DFT (PBE) gives Zn substituting for Ga (ZnGa) in a sheet of InGaSSe (1/9 substitution) a cell length a of 3.861 angstrom, a separation of the outermost nuclei along the surface normal of 5.075 angstrom, a doped-site bond distance d$_{avg}$, averaged over the 4 nearest neighbours of 2.490 angstrom and a relative variation of the area per atom of 0.660 %.
r2SCAN meta-GGA predicts that TiSi (titanium monosilicide) [Cmmm] has a cell length a of 3.637 angstrom, a unit-cell parameter b of 4.175 angstrom and a c lattice constant of 3.799 angstrom.
DFT (PBE) predicts that Pd substituting for Co (PdCo) in fluorite-type cobalt disilicide [Fm$\bar{3}$m] (1/8 substitution) has a cell length a of 5.407 angstrom, a doped-site bond distance d$_{avg}$, averaged over the 8 nearest neighbours of 2.466 angstrom and a change in average atomic volume of 2.765 %.
DFT (PBE) predicts that Ga$_{3}$AsSb$_{2}$ [Imm2] has a cell length a of 4.295 angstrom, a unit-cell parameter b of 12.87 angstrom, a c lattice constant of 6.052 angstrom, a ρ$_{calc}$ of 5.239 g/cm³, an average nearest-neighbor distance of 2.567 angstrom and a smallest interatomic separation of 2.505 angstrom.
r2SCAN meta-GGA gives InGaAs$_{2}$ [P3m1] a cell length a of 4.150 angstrom and a c lattice constant of 20.60 angstrom.
DFT (PBEsol) predicts that Mg substituting for La in AuLaO2 [P63/mmc] (1 in 8) has a cell length a of 3.784 angstrom, a c lattice constant of 11.78 angstrom, a doped-site bond distance d$_{avg}$, averaged over the 6 nearest neighbours of 2.231 angstrom and a change in average atomic volume of -3.450 %.
PBE+D3(BJ) predicts that Sb$_{2}$SeTe$_{2}$ [R$\bar{3}$m] has a cell length a of 4.190 angstrom, a c lattice constant of 58.38 angstrom, a ρ$_{calc}$ of 6.483 g/cm³, an average nearest-neighbor distance of 2.957 angstrom and an average layer spacing d$_{avg}$ of 9.730 angstrom.
rev-vdW-DF2 gives I substituting for S (site 2 of 4) in GeSb2S4 [R3m] (1 in 16) a cell length a of 3.880 angstrom, a c lattice constant of 39.28 angstrom, a doped-site bond distance d$_{avg}$, averaged over the 3 nearest neighbours of 3.121 angstrom and a change in average atomic volume of 5.165 %.
DFT (PBE) predicts that Ga substituting for Al in θ-Al2Cu [I4/mcm] (1 in 16) has a cell length a of 6.063 angstrom, a c lattice constant of 4.889 angstrom, a doped-site bond distance d$_{avg}$, averaged over the 15 nearest neighbours of 2.959 angstrom and a change in average atomic volume of 0.342 %.
r2SCAN meta-GGA gives Ta substituting for Zr in C15 ZrV2 [Fd-3m] (1 in 8) a cell length a of 7.311 angstrom, a doped-site bond distance d$_{avg}$, averaged over the 16 nearest neighbours of 3.008 angstrom and a change in average atomic volume of -0.998 %.
r2SCAN meta-GGA gives Br substituting for S (BrS) (next to 1 Ta and 2 W) in a sheet of TaWMoS$_{6}$ (1/30 substitution) a cell length a of 3.256 angstrom, a unit-cell parameter b of 16.88 angstrom, a separation of the outermost nuclei along the surface normal of 3.397 angstrom, a doped-site bond distance d$_{avg}$, averaged over the 3 nearest neighbours of 2.653 angstrom and a relative variation of the area per atom of 0.101 %.
DFT (PBE) predicts that TaC [P63mc] has a cell length a of 3.430 angstrom and a c lattice constant of 16.58 angstrom.
DFT (PBE) predicts that Te substituting for P (TeP) in InGaPSb [P3m1] (+2% biaxial strain in the (0001) plane (indexed on the ordered cell), 1 in 9) has a cell length a of 4.359 angstrom, a c lattice constant of 7.133 angstrom, a doped-site bond distance d$_{avg}$, averaged over the 4 nearest neighbours of 2.928 angstrom and a change in average atomic volume of 0.399 %.
rev-vdW-DF2 predicts that Sb substituting for Pb (SbPb) (next to 2 S and 4 Se) in Pb$_{2}$SSe [P4mm] (1/16 substitution) has a cell length a of 4.284 angstrom, a c lattice constant of 6.079 angstrom, a doped-site bond distance d$_{avg}$, averaged over the 6 nearest neighbours of 2.942 angstrom and a change in average atomic volume of -0.328 %.
DFT (PBEsol) gives ZnTe [F-43m] a cell length a of 6.054 angstrom. Experiment gives ZnTe (F-43m) a = 6.104 Å (zincblende, 298 K).
r2SCAN meta-GGA gives Nb substituting for Sn (NbSn) in Ba$_{2}$ZrSnO$_{6}$ [Fm$\bar{3}$m] (1/4 substitution) a cell length a of 8.329 angstrom, a doped-site bond distance d$_{avg}$, averaged over the 6 nearest neighbours of 2.051 angstrom and a change in average atomic volume of -0.100 %.
r2SCAN meta-GGA predicts that La substituting for Th in ThTiB4 [Cmmm] (1 in 4) has a cell length a of 7.604 angstrom, a unit-cell parameter b of 9.735 angstrom, a c lattice constant of 3.726 angstrom, a doped-site bond distance d$_{avg}$, averaged over the 18 nearest neighbours of 2.937 angstrom and a change in average atomic volume of 0.560 %.
DFT (PBEsol) predicts that Hf$_{5}$CN$_{4}$ [I4/m] has a cell length a of 7.145 angstrom and a c lattice constant of 4.506 angstrom.
DFT (PBEsol) predicts that C substituting for As (CAs) in InAs (indium arsenide) [P3m1] (1/18 substitution) has a cell length a of 4.249 angstrom, a c lattice constant of 6.991 angstrom, a doped-site bond distance d$_{avg}$, averaged over the 4 nearest neighbours of 2.216 angstrom and a change in average atomic volume of -3.319 %.
r²SCAN+rVV10 gives TaW$_{3}$Se$_{4}$Te$_{4}$ [P3m1] a cell length a of 3.455 angstrom and a c lattice constant of 27.26 angstrom.
DFT (PBE) gives Na$_{6}$MnCl$_{8}$ [Fm$\bar{3}$m] a cell length a of 11.33 angstrom, a ρ$_{calc}$ of 2.174 g/cm³, an average nearest-neighbor distance of 2.710 angstrom and an average nearest-neighbor distance around Na (CN = 6) of 2.842 angstrom. Experimentally, it has a = 11.227 Å (diffraction).
DFT (PBE) predicts that O substituting for N (ON) (site 1 of 8) in GeSi$_{5}$N$_{8}$ [Pm] (6.25% O doping) has a cell length a of 7.791 angstrom, a unit-cell parameter b of 2.954 angstrom, a c lattice constant of 7.890 angstrom, a doped-site bond distance d$_{avg}$, averaged over the 3 nearest neighbours of 1.886 angstrom and a change in average atomic volume of 1.757 %.
r2SCAN meta-GGA predicts that I substituting for Te (ITe) in Mg$_{3}$ZnTe$_{4}$ [P$\bar{4}$3m] (1/16 substitution) has a cell length a of 6.406 angstrom, a doped-site bond distance d$_{avg}$, averaged over the 4 nearest neighbours of 3.102 angstrom and a change in average atomic volume of 1.471 %.
DFT (PBEsol) predicts that Nb substituting for vanadium ($\mathrm{Nb_{V}}$) in Pt2Mo-type VNi$_{2}$ (-0.5% equibiaxial strain parallel to (100), Nb doping level 20%) has a cell length a of 2.564 angstrom, a unit-cell parameter b of 3.503 angstrom, a c lattice constant of 7.466 angstrom, a doped-site bond distance d$_{avg}$, averaged over the 12 nearest neighbours of 2.552 angstrom and a change in average atomic volume of 2.294 %.
DFT (PBEsol) predicts that a (11$\bar{2}$0) thin film of Ta$_{2}$CS (approximately 8 Å thick, indexed in the unit cell of the ordered structure) has a cell length a of 5.600 angstrom, a unit-cell parameter b of 6.238 angstrom, an average nearest-neighbor distance of 2.234 angstrom and a separation of the outermost nuclei along the surface normal of 6.692 angstrom.
r2SCAN meta-GGA predicts that Fe7Ru [P-6m2] (remark: doubtful) has a cell length a of 4.958 angstrom and a c lattice constant of 3.900 angstrom.
DFT (PBE) gives TiNiSi4 [R-3m] a cell length a of 3.676 angstrom, a c lattice constant of 22.93 angstrom, a ρ$_{calc}$ of 4.063 g/cm³, an average nearest-neighbor distance of 2.380 angstrom and a smallest interatomic separation of 2.307 angstrom.
DFT (PBEsol) gives Al substituting for Si (AlSi) in HfMoSi [Pnma] (12.5% Al doping) a cell length a of 6.920 angstrom, a unit-cell parameter b of 3.458 angstrom, a c lattice constant of 8.173 angstrom, a doped-site bond distance d$_{avg}$, averaged over the 9 nearest neighbours of 2.705 angstrom and a change in average atomic volume of 0.817 %.
r2SCAN meta-GGA predicts that Ga$_{3}$N$_{2}$P [P3m1] has a cell length a of 3.400 angstrom and a c lattice constant of 16.88 angstrom.
DFT (PBEsol) gives Cu substituting for Ni in CoPtNi [P3m1] (25% Cu) a cell length a of 2.624 angstrom, a c lattice constant of 6.221 angstrom, a doped-site bond distance d$_{avg}$, averaged over the 12 nearest neighbours of 2.588 angstrom and a change in average atomic volume of 0.556 %.
DFT (PBEsol) gives TiZr [Pmmn] a cell length a of 3.041 angstrom, a unit-cell parameter b of 4.879 angstrom, a c lattice constant of 5.295 angstrom, a ρ$_{calc}$ of 5.880 g/cm³, an average nearest-neighbor distance of 2.972 angstrom and a smallest interatomic separation of 2.972 angstrom.
r2SCAN meta-GGA gives TaNb3N4 [P-6m2] a cell length a of 2.965 angstrom and a c lattice constant of 11.19 angstrom.